β-IrSn4: calculated and measured properties

Debye temperature
- calculated, DFT-r2SCAN: 251 K
- expt.: 256 K (from the low-temperature specific heat, on a single crystal)

Band gap
- calculated, DFT-r2SCAN: 0.00 eV
- calculated, DFT-PBE: 0.00 eV
- expt.: 0 eV (a metal, no gap)

Volume
- calculated, DFT-r2SCAN: 23.2 Å³/atom
- calculated, DFT-PBE: 23.9 Å³/atom
- expt.: 22.66 Å³/atom (diffraction)